Computed values

We ran HSEsol on ordered Ba0.5Sr0.5I2 in P212121 and found that its calculated Eg^dir is 4.84 eV, its crystallographic density Dx is 4.70 g/cm3 and its energy relative to competing phases is 18 meV atom⁻¹.
We ran HSE06 on NaCuS in Fddd and found that its calculated Eg^dir is 3.07 eV.
When alpha-B2O3 is calculated with HSE06, the calculated Eg^dir is 8.77 eV.
We ran HSE06 on AgZn2InTe4 in I-42m and found that its calculated Eg^dir is 1.53 eV.
We ran r2SCAN+U on Na3Fe5O9 in P21 and found that its calculated Eg^dir is 2.40 eV.
We ran r2SCAN+rVV10 on As2PoTe2 in C2/m and found that its calculated Eg^dir is 0.27 eV.
We ran HSE06 on TlSr2TaO6 in P21/c and found that its calculated Eg^dir is 4.14 eV.
When SrMg2P2 in I4/mmm is calculated with HSE06, the calculated Eg^dir is 1.97 eV, the crystallographic density Dx is 2.92 g/cm3 and the energy relative to competing phases is 140 meV atom⁻¹.
When KNaMn2O4 in Pm is calculated with r2SCAN+U+rVV10, the calculated Eg^dir is 2.12 eV.
We ran r2SCAN on olivine Mn2GeO4 and found that its calculated Eg^dir is 1.34 eV.
When LiCdF3 in R3c is calculated with r2SCAN, the calculated Eg^dir is 4.50 eV.
We ran r2SCAN+rVV10 on Ba4P2Te in I-42d and found that its calculated Eg^dir is 1.46 eV.
When PbCl2-type SnCl2 is calculated with HSE06, the calculated Eg^dir is 4.22 eV and the calculated Eg (with SOC) is 3.88 eV. In experiments on it, the band gap is 3.9 eV (300 K, diffuse reflectance) and the band gap is 3.9 eV.
We ran HSEsol on KPrSiS4 in P21 (remark: 4f levels left out) and found that its calculated Eg^dir is 3.58 eV.
We ran PBE on Sr2RhH5 in P4/nmm and found that its calculated Eg^dir is 0.65 eV.
When KSr4O4F in I4/m is calculated with HSEsol, the calculated Eg^dir is 5.09 eV and the crystallographic density Dx is 4.61 g/cm3.
We ran r2SCAN on KCuZnF6 in R-3 and found that its calculated Eg^dir is 0.96 eV.
We ran HSE06 on CaMnTc2O6 in R3 and found that its calculated Eg^dir is 3.18 eV and its crystallographic density Dx is 5.36 g/cm3.
When BaVS3 in Cmc21 is calculated with HSE06, the calculated Eg^dir is 1.43 eV.
We ran r2SCAN+U on Rb2MnCl4 in I4/mmm and found that its calculated Eg^dir is 4.76 eV.
When Cu4TiS4 in I-42m is calculated with HSE06, the calculated Eg^dir is 2.80 eV, the crystallographic density Dx is 4.48 g/cm3 and the energy relative to competing phases is -63 meV atom⁻¹.
We ran HSE06 on Cs2Pt in Pnma and found that its calculated Eg^dir is 2.49 eV.
We ran r2SCAN on TlAgS in Cmcm and found that its calculated Eg^dir is 1.18 eV.
When Sr2Cd3I10 in C2/m is calculated with HSE06+D3, the calculated Eg^dir is 3.49 eV, the crystallographic density Dx is 5.22 g/cm3 and the energy relative to competing phases is 31 meV atom⁻¹.